Computed values

crystal  symmetry  case  theory  remark  result  experiment
monoclinic H4FeO2Cl2  C2/m  -  PBEsol+U  doubtful: it relaxed to a cell whose proportions differ from the given one's by over 8%  net magnetic moment 0.44 μB per atom  saturation moment per atom = 0.4722 μB (in a saturating field, 4 K, static-field magnetization)
rhombohedral BaPb3(0001) surface  R-3m  14.3 Å film  GGA-PBE  -  work function 2.82 eV  -